First-principles data

- CGeSiSn [No. 156]: GGA-PBE average volume per atom 19.0 A^3/atom
- D022 Ni₃V: PET-OMat-S (machine-learned potential) average volume per atom 11.2 A^3/atom; vs observed: volume 11.14 Å³/atom (diffraction)
- Al₈AsBi₄P₃ [No. 160]: PET-MAD-S 1.6 (machine-learned potential) average volume per atom 26.3 A^3/atom
- hcp K [P63/mmc]: GGA-PBE (remark: doubtful) average volume per atom 72.2 A^3/atom; vs observed: K (Im-3m): volume 75.62 Å³/atom (diffraction)
- C₃Ta₂Zr [No. 11]: PET-OMat-S (machine-learned potential) average volume per atom 11.7 A^3/atom
- S₂Se₂TeZn₅ [No. 119]: GGA-PBE average volume per atom 23.3 A^3/atom
- GeSiSn₂ [No. 156]: GGA-PBEsol average volume per atom 27.6 A^3/atom
- SnGeO4 [C2]: GGA-PBEsol average volume per atom 18.6 A^3/atom
- yttrium orthoniobate [No. 4]: GGA-PBE average volume per atom 12.3 A^3/atom; vs observed: YNbO4 (C2/c): volume 12.36 Å³/atom (diffraction)
- diiridium phosphide [No. 225]: PET-OMat-S (machine-learned potential) average volume per atom 14.6 A^3/atom; vs observed: volume 14.19 Å³/atom (diffraction)
- In₂NP [No. 26]: GGA-PBEsol average volume per atom 19.9 A^3/atom
- GdLiSe₂ [No. 166]: GGA-PBEsol average volume per atom 22.7 A^3/atom
- SiSn [No. 119]: PET-OMAD-S (machine-learned potential) average volume per atom 26.6 A^3/atom
- AsGa₃P₂ [No. 156]: GGA-PBEsol average volume per atom 20.9 A^3/atom
- RbAuO2 [Cmcm]: SevenNet-l3i5+D3(BJ) (machine-learned potential) (remark: doubtful: it relaxed to a cell whose proportions differ from the given one's by over 8%) average volume per atom 21.2 A^3/atom; vs observed: volume 20.89 Å³/atom (diffraction)
- anatase-type zirconium oxide: GGA-PBEsol average volume per atom 14.2 A^3/atom; vs observed: ZrO2 (P21/c): volume 11.73 Å³/atom (298 K, diffraction)